- orthorhombic CdHg3PbSe5 [Imm2, no. 44]: r2SCAN calculated band gap Eg 0.4 eV
- tetragonal TbMnSb2 [P4/nmm, no. 129], +2.4% biaxial strain in (001), no Poisson relaxation: HSE06 calculated band gap Eg 0.0 eV
- orthorhombic C5H3Br2N [Fmm2, no. 42]: HSE06+D3(BJ) calculated band gap Eg 4.5 eV
- Y2AuMg [Fm-3m], -1% biaxial strain in the (111) plane: mBEEF calculated band gap Eg 0.0 eV
- triclinic ScAu3O6 [P-1, no. 2]: PBEsol calculated band gap Eg 1.0 eV
- GeSb4S7 [P-3m1], +0.75% biaxial strain in the (0001) plane: EV93 calculated band gap Eg 0.7 eV
- trigonal TaSiC2 [P3m1, no. 156], +1.6% equibiaxial strain in (0001): LDA calculated band gap Eg 0.0 eV
- trigonal ordered Cd0.375Hg0.25Zn0.375S [P3m1, no. 156], uniaxial strain ε = -0.5% along [0001]: GLLB-SC calculated band gap Eg 1.6 eV
- tetragonal TiRhCoTl [I-4m2, no. 119]: HISS calculated band gap Eg 0.0 eV
- NaAlSe2 [I-42d], -1.6% uniaxial strain along [110]: LDA calculated band gap Eg 2.4 eV
- rhombohedral PtHgF6 [R-3, no. 148], using the NiHgF6 cell parameters: PBE0 calculated band gap Eg 4.7 eV
- tetragonal Hf2FeNi9 [P4/mmm, no. 123]: HSE06 calculated band gap Eg 0.0 eV
- trigonal Sr3Ta2TiO9 [P-3m1, no. 164]: HSE06 calculated band gap Eg 0.0 eV
- orthorhombic Pb3ZnS4 [Pmm2, no. 25]: HSEsol calculated band gap Eg 1.0 eV
- monoclinic Ag4SeF2 [P2/m, no. 10]: HSE06 calculated band gap Eg 0.0 eV
- tetragonal CaFe2C2 [I4/mmm, no. 139]: PBEsol+DMFT calculated band gap Eg 0.0 eV
- C2H4N2Se2 [P21/c]: LDA calculated band gap Eg 1.7 eV
- cubic Ba2PtNiS6 [Fm-3m, no. 225]: LAK calculated band gap Eg 0.0 eV
- trigonal Li2TeCl6 [P-31m, no. 162], uniaxial strain ε = +1.5% along [1-100]: DSH calculated band gap Eg 4.5 eV
- monoclinic TiNiAl6 [C2/m, no. 12], ordered C2/m structure with 50% unlike-atom pairs: HSE12s calculated band gap Eg 0.0 eV
- monoclinic manganese(II) bromide [C2/m, no. 12]: EV93 calculated band gap Eg 2.2 eV [experimental value: MnBr2 (P-3m1): band gap 4.4 eV (film, 1 layer, 1.7 K, scanning tunnelling spectroscopy)]
- orthorhombic IrFeZn6 [Pmm2, no. 25]: PBEsol (remark: not the ground state) calculated band gap Eg 0.0 eV
- monoclinic Cd2HgS3 [Cc, no. 9]: r2SCAN0 calculated band gap Eg 2.5 eV
- PbMnCdF6 [P312]: TPSSh calculated band gap Eg 3.0 eV
- monoclinic LiAuH2S2 [Pm, no. 6], pressure: 9 GPa: r2SCAN calculated band gap Eg 1.1 eV
- orthorhombic strontium pyrotantalate [Cmc2_1, no. 36], +3% biaxial strain in (001), no Poisson relaxation: LDA calculated band gap Eg 2.6 eV [experimental value: unstrained Sr2Ta2O7 (Cmcm): band gap 4.5 eV]
- C14H12O8S4 [P-1], -1% uniaxial strain along [001]: HSE06+D3(BJ) calculated band gap Eg 1.6 eV
- anatase TiO2 [I41/amd], -0.5% uniaxial strain along [100]: MS0 calculated band gap Eg 2.7 eV [experimental value: unstrained TiO2 (anatase, I41/amd): band gap 3.2 eV (bulk value)]
- Pd5Cu3 [P4/mmm], +1.5% shear strain between [100] and [001]: BLYP calculated band gap Eg 0.0 eV
- hexagonal CoNi3 [P-6m2, no. 187], +0.5% equibiaxial strain in (0001): HSE06 calculated band gap Eg 0.0 eV
- MgTl2CdF6 [P4/mmm], at 3 GPa: HSE06 calculated band gap Eg 5.0 eV
- Ba6SSe3Te2 [C2/m], -2.4% biaxial strain in the (100) plane: CAM-B3LYP calculated band gap Eg 5.4 eV